Simulation summary

Q: What does HSE06 give for orthorhombic Hf2Nb2CN3 [#25]?
A: The calculated band gap is 0.00 eV.

Q: What does LDA give for tetragonal Mg2PtAuSb2 [#115]?
A: The volume per atom is 20.8 Å³ per atom.

Task: estimate the PET-OMAD-S (machine-learned potential) result for ilmenite-type MgGeO3 [R-3].
Answer: G_Hill 94.99 GPa, aggregate Young's modulus Y (VRH) 241.0 GPa, single-crystal elastic constant C11 347.6 GPa, single-crystal elastic constant C12 134.3 GPa, single-crystal elastic constant C13 87.24 GPa and single-crystal elastic constant C33 272.7 GPa

Experiment gives GaSe (P63mc) a band gap of 3.0 eV (film, 2 layers, 77 K, scanning tunnelling spectroscopy).
Q: What does r²SCAN0 give for δ-GaSe (uniaxially strained by -1% along [1-100])?
A: The calculated band gap is 2.71 eV.

Q: What does HSE06 give for orthorhombic Ta2MoCu6Al3 [#65]?
A: The calculated band gap is 0.00 eV.

Q: What does MACE-MPA-0 (machine-learned potential) give for cubic ZrPtGe [#216] (remark: without LO-TO splitting)?
A: The top zone-centre optical mode is 205 cm⁻¹.

Task: estimate the HSE12s result for monoclinic Pd5Sn [#12] (under biaxial strain of +3% in the (010) plane).
Answer: mean density of states in a window of roughly ±0.2 eV centred on EF 0.349 states/eV per atom, energy relative to the unstrained structure 7.865 meV per atom and mean biaxial stress (tension positive) 2.572 GPa

Q: What does r²SCAN+D3(BJ)-ATM give for Ba3Sc2Cu2O5S2 [I4/mmm]?
A: The harmonic average of the effective mass of holes over crystal directions is 1.244 m₀.

Q: What does Stillinger-Weber (force field) give for orthorhombic Cd2Zn2S3Se [#35] (uniaxially strained by +3.6% along [010])?
A: The energy relative to the unstrained structure is 9.388 meV per atom and the axial stress under uniaxial loading (tensile positive) is 3.601 GPa.

Q: What does HSE06 give for Al6TeO12 [R-3]?
A: The single-crystal elastic constant C13 is 171.2 GPa, the single-crystal elastic constant C33 is 354.9 GPa, the single-crystal elastic constant C44 is 157.7 GPa, the Poisson's ratio from the Hill-averaged bulk and shear moduli is 0.278, the polycrystalline P-wave velocity is 9.290 km s⁻¹ and the transverse sound velocity vt of the polycrystalline aggregate is 5.154 km s⁻¹.

As measured, unstrained Ga2Se3 (Cc) has a volume of 24.56 Å³/atom (diffraction).
Task: estimate the SOGGA result for tetragonal Ga2Se3 [#109] (under biaxial strain of +2.4% in the (001) plane).
Answer: volume per atom 28.1 Å³ per atom

Task: estimate the r²SCAN result for rhombohedral ScZnAlO4 [#160] (uniaxially strained by -2.4% along [0001]).
Answer: unit cell dimension a 3.247 Å, length of lattice vector c 24.70 Å, D_calc 4.447 g/cm³, average nearest-neighbor distance 1.910 Å, shortest Al–neighbor distance in the first coordination shell 1.832 Å and longest Al–neighbour distance in the first coordination sphere 1.875 Å

Task: estimate the PET-OMat-S (machine-learned potential) result for cubic Ti2NbSn [#225].
Answer: polycrystalline P-wave velocity 5.105 km s⁻¹, transverse sound velocity vt of the polycrystalline aggregate 2.379 km s⁻¹ and Debye temperature (elastic) 304.3 K

Task: estimate the RS-DDH result for triclinic ZnAl2SeTe3 [#1] (-2.25% strain along the [001] axis, no transverse cell relaxation).
Answer: calculated direct band gap 2.575 eV

Task: estimate the SevenNet-l3i5 (machine-learned potential) result for Sn3AsO4F3 [R3].
Answer: G_Hill 3.94 GPa, aggregate Young's modulus Y (VRH) 10.08 GPa, single-crystal elastic constant C11 12.29 GPa, single-crystal elastic constant C12 0.94 GPa, single-crystal elastic constant C13 3.38 GPa and single-crystal elastic constant C33 39.51 GPa

Task: estimate the PBEsol result for LaY2AlN [P4/mmm] (remark: doubtful: the cell and its end members may not have kept one structure).
Answer: alloy formation enthalpy from the Pm-3m parent compounds La3AlN and Y3AlN 41.56 meV per atom

Task: estimate the PBEsol result for rhombohedral Ca4As2HI [#166].
Answer: ε(0) 23.3

Q: What does LDA give for LiNbO3-type MgTiO3?
A: The electron band mass is 1.84 m₀.

Experiment gives NaPt3B (P6/mmm) a volume of 14.67 Å³/atom (diffraction).
Task: estimate the r²SCAN result for hexagonal NaPt3B [#191].
Answer: volume per atom 14.8 Å³ per atom

Q: What does HSE06 give for rhombohedral Y2Rh [#166] (cell parameters taken from La2Rh) (remark: doubtful: it relaxed to a cell whose proportions differ from the given one's by over 8%)?
A: The mean density of states in a window of roughly ±0.2 eV centred on EF is 0.787 states/eV per atom and the average electron speed at the Fermi level is 4.143 10⁵ m/s.

Task: estimate the rMS-RPBEl result for monoclinic Hf2ZrS2Te4 [#12].
Answer: mean density of states in a window of roughly ±0.4 eV centred on EF 0.208 states/eV per atom

Task: estimate the TPSSh result for cubic Ba2TiPdO6 [#225] (cell parameters taken from Ba2ZrPdO6).
Answer: calculated direct band gap 1.316 eV

Q: What does HSE06 give for tetragonal Mg2AgInSe4 [#121] (under biaxial strain of +1.5% in the (100) plane)?
A: The volume per atom is 27.5 Å³ per atom.

Task: estimate the MACE-MPA-0 (machine-learned potential) result for tetragonal GeS2 [#122] (uniaxially strained by +2.4% along [110]).
Answer: energy relative to the unstrained structure 0.954 meV per atom and axial stress under uniaxial loading (tensile positive) 0.507 GPa